Computed values

Tl2TeS2 (Pnnm) | PBE | volume 29.1 Å³/atom
alpha-GaO(OH) (Pnma) | r2SCAN+D4 | volume 8.1 Å³/atom [expt.: volume 8.19 Å³/atom (diffraction)]
Cs4MgBiP (R3m) | PBE | volume 53.8 Å³/atom
Hf2WO6 (Cmmm) | r2SCAN | volume 12.2 Å³/atom